Simulation summary

We ran r²SCAN on the (110) fluorite-type Al₂Cu surface (12.3 Å thin film) and found that its work function is 4.6 eV.
We ran GGA-PBE on the (112̄0) InGaNSb surface (#160) (5.8 Å thin film) (remark: doubtful) and found that its density of states within about 0.2 eV of the Fermi energy is 0.135 states/eV per atom.
When the (112̄0) layered LiCoO₂ surface (4.2 Å thin film) is calculated with GGA-PBE, the work function is 4.3 eV. Experiment gives LiCoO2 (R-3m) a work function of 4.36 eV (p-type).
We ran PET-OMAD-S (machine-learned potential) on Si₂SnGe (#115) and found that its atomic volume is 24 Å3/atom.
When a tin substitutional on antimony (SnSb) in InGaAsSb (#160) (1 out of 7) is calculated with r²SCAN, the substitution energy is 0.8 eV.
We ran DFT-LDA on Ga3Te2Se (Cm) and found that its calculated band gap is 0.7 eV. Experiment gives Ga3Te2Se (alloy, C2/m) a band gap of 1.78 eV (nanostructure, room-temperature photoluminescence).
When the (010) Li₂AgCl₃ surface (#71) (13.1 Å thin film) is calculated with GGA-PBE, the ionisation energy is 5.5 eV.
We ran GGA-PBE on LaTiTaO₆ (#149) and found that its a is 5.254 angstrom, its c-axis lattice parameter is 5.202 angstrom, its density is 6.193 g/cm^3, its ⟨dNN⟩ is 2.036 angstrom and its shortest interatomic contact is 1.980 angstrom.